Calculated properties

TiPtCuAl (F$\bar{4}$3m) was studied in r2SCAN+rVV10, where its DOS within ~0.2 eV of E$_{F}$ equals 0.360 states/eV per atom, its Fermi velocity averaged over the Fermi surface equals 2.738 10⁵ m/s, its Drude plasma energy ħω_p averaged over directions equals 1.865 eV and its ⟨ρλ⟩ (orientational average) equals 34.20 10⁻¹⁶ Ω m². Within DFT (LDA), WVSi$_{2}$ (P4mm) is found to have a DOS within ~0.2 eV of E$_{F}$ of 0.514 states/eV per atom and a Fermi velocity averaged over the Fermi surface of 3.471 10⁵ m/s. Within DFT (r2SCAN), Ti$_{3}$Ir$_{2}$Pt (P4/mmm) is found to have a DOS within ~0.2 eV of E$_{F}$ of 0.922 states/eV per atom. Within SCAN+rVV10, Rh$_{2}$In$_{3}$ (P$\bar{3}$m1) (-1.6% axial strain in the [0001] direction) is found to have a DOS within ~0.2 eV of E$_{F}$ of 0.619 states/eV per atom, an energy difference ΔE with respect to the unstrained lattice of 4.291 meV/atom and an applied uniaxial stress (σ > 0 for tension) of -3.968 GPa. ScCuNiSn (F$\bar{4}$3m) (same cell size and shape as ScPtNiSn) was studied in DFT-PBEsol, where its DOS within ~0.2 eV of E$_{F}$ equals 0.447 states/eV per atom, its Fermi velocity averaged over the Fermi surface equals 4.347 10⁵ m/s, its highest spin magnetic moment among all atomic sites equals 0.000 Bohr magnetons, its Drude plasma energy ħω_p averaged over directions equals 3.870 eV and its ⟨ρλ⟩ (orientational average) equals 15.54 10⁻¹⁶ Ω m². Within DFT-PBEsol, Lu$_{3}$FeSb (P4/mmm) (same cell size and shape as La$_{3}$FeSb) is found to have a DOS within ~0.2 eV of E$_{F}$ of 1.066 states/eV per atom. W (Im-3m) was studied in hybrid DFT (HSE06), where its DOS within ~0.2 eV of E$_{F}$ equals 0.300 states/eV per atom and its Fermi velocity averaged over the Fermi surface equals 9.961 10⁵ m/s. LaCu$_{4}$Pd (F$\bar{4}$3m) (same cell size and shape as LaPt$_{4}$Pd) was studied in HISS, where its DOS within ~0.2 eV of E$_{F}$ equals 0.634 states/eV per atom. Ta$_{2}$C (P$\bar{3}$1m) was studied in rVV10, where its DOS within ~0.2 eV of E$_{F}$ equals 0.368 states/eV per atom. MoP$_{2}$ (C2/m) was studied in r2SCAN+SOC, where its DOS within ~0.2 eV of E$_{F}$ equals 0.224 states/eV per atom. Within vdW-DF-cx, SnGe4 (Imma) (+1.2% biaxial strain in the (100) plane) is found to have a DOS within ~0.2 eV of E$_{F}$ of 0.062 states/eV per atom. hcp Co (+2% axial strain in the [1$\bar{1}$00] direction) was studied in HSEsol (remark: doubtful: the cells may differ in a second way, such as a distortion that only some of them made, so their differences needn't come from the stated change), where its DOS within ~0.2 eV of E$_{F}$ equals 0.530 states/eV per atom, its spin polarisation in the vicinity of the Fermi level equals -61.22 %, its highest spin magnetic moment among all atomic sites equals 2.124 Bohr magnetons, its energy difference ΔE with respect to the unstrained lattice equals -65.90 meV/atom and its applied uniaxial stress (σ > 0 for tension) equals -2.687 GPa. When unstrained Co (P63/mmc) is measured, the ordered moment is 1.71 μB (powder, for Co). Within LAK, hexagonal FeGe (P6/mmm) (biaxial ε$_{∥}$ = -1.5%, (10$\bar{1}$0) plane) is found to have a DOS within ~0.2 eV of E$_{F}$ of 0.454 states/eV per atom, a spin polarisation in the vicinity of the Fermi level of 1.47 % and a highest spin magnetic moment among all atomic sites of 2.485 Bohr magnetons. In experiments on unstrained FeGe (hexagonal, P6/mmm), the ordered moment is 1.67 μB (for Fe, 4.2 K). Within hybrid DFT (HSE06), CaCuSi$_{3}$ (I4mm) is found to have a DOS within ~0.2 eV of E$_{F}$ of 0.179 states/eV per atom. K2BaPtO4 (I-4m2) was studied in OFR2, where its DOS within ~0.2 eV of E$_{F}$ equals 1.402 states/eV per atom. Within hybrid DFT (HSE06), La2Pd2SiAs (P-6m2) is found to have a DOS within ~0.2 eV of E$_{F}$ of 0.331 states/eV per atom. Within HISS+SOC, MgCdCu2 (I4/mmm) (on the lattice of MgAgCu2) is found to have a DOS within ~0.2 eV of E$_{F}$ of 0.243 states/eV per atom and a Fermi velocity averaged over the Fermi surface of 13.39 10⁵ m/s. Within DFT-PBEsol, Ru$_{3}$GeSi$_{2}$ (P4/mmm) is found to have a DOS within ~0.2 eV of E$_{F}$ of 0.143 states/eV per atom, a Voigt–Reuss–Hill shear modulus of 104.9 GPa, a Hill Young's modulus E$_{H}$ of 277.7 GPa, a C$_{11}$ of 500.2 GPa, a C$_{12}$ of 142.3 GPa and a C$_{13}$ of 149.1 GPa. Within MS-PBEl, Ni$_{3}$In (I4/mmm) is found to have a DOS within ~0.2 eV of E$_{F}$ of 1.502 states/eV per atom and a Fermi velocity averaged over the Fermi surface of 1.756 10⁵ m/s. TiRuCoP$_{2}$ (I$\bar{4}$m2) (same cell size and shape as ScRuCoP$_{2}$) was studied in hybrid DFT (HSE06), where its DOS within ~0.2 eV of E$_{F}$ equals 0.365 states/eV per atom. Within DFT (r2SCAN), Mg$_{5}$Zr$_{3}$ (I4/mmm) is found to have a DOS within ~0.2 eV of E$_{F}$ of 1.025 states/eV per atom. Within HISS, LuSi (Cmcm) is found to have a DOS within ~0.2 eV of E$_{F}$ of 0.350 states/eV per atom and a Fermi velocity averaged over the Fermi surface of 6.454 10⁵ m/s. Sc2FeCuCo4C2 (I4/mmm) was studied in DFT-PBEsol, where its DOS within ~0.2 eV of E$_{F}$ equals 0.596 states/eV per atom. Within hybrid DFT (HSE06), Hf$_{2}$Ti$_{2}$CN$_{3}$ (Cmmm) is found to have a DOS within ~0.2 eV of E$_{F}$ of 0.301 states/eV per atom. Within DFT-PBEsol, infinite-layer CaCuO$_{2}$ (+1.5% axial strain in the [110] direction) is found to have a DOS within ~0.2 eV of E$_{F}$ of 0.178 states/eV per atom, a Fermi velocity averaged over the Fermi surface of 6.634 10⁵ m/s, an energy difference ΔE with respect to the unstrained lattice of 2.484 meV/atom and an applied uniaxial stress (σ > 0 for tension) of 4.653 GPa. Nb$_{5}$Ga (P2/m) was studied in r2SCAN+D3(BJ), where its DOS within ~0.2 eV of E$_{F}$ equals 0.829 states/eV per atom. Within DFT (LDA), Hf$_{5}$Cd (P4/mmm) (+2% [100] uniaxial strain, lateral dimensions fixed) is found to have a DOS within ~0.2 eV of E$_{F}$ of 1.220 states/eV per atom. Sc$_{2}$C (P$\bar{3}$m1) (biaxial ε$_{∥}$ = +0.5%, (0001) plane) was studied in DFT (r2SCAN), where its DOS within ~0.2 eV of E$_{F}$ equals 0.793 states/eV per atom, its Fermi velocity averaged over the Fermi surface equals 2.188 10⁵ m/s, its energy difference ΔE with respect to the unstrained lattice equals 0.735 meV/atom and its average in-plane stress (σ$_{xx}$ + σ$_{yy}$)/2 (tensile > 0) equals 1.247 GPa. Within r2SCAN-L, Au$_{2}$Cu$_{2}$Sn (I4mm) is found to have a DOS within ~0.2 eV of E$_{F}$ of 0.252 states/eV per atom. Au$_{2}$AgSi (R$\bar{3}$m) was studied in hybrid DFT (HSE06), where its DOS within ~0.2 eV of E$_{F}$ equals 0.291 states/eV per atom and its Fermi velocity averaged over the Fermi surface equals 9.721 10⁵ m/s. ScIrGa$_{2}$ (Cmcm) (-1.5% axial strain in the [010] direction) was studied in DFT-PBEsol, where its DOS within ~0.2 eV of E$_{F}$ equals 0.576 states/eV per atom, its energy difference ΔE with respect to the unstrained lattice equals 1.669 meV/atom and its applied uniaxial stress (σ > 0 for tension) equals -2.138 GPa. Within MS-B86bl, AlTaW$_{4}$ (Cmmm) is found to have a DOS within ~0.2 eV of E$_{F}$ of 0.889 states/eV per atom.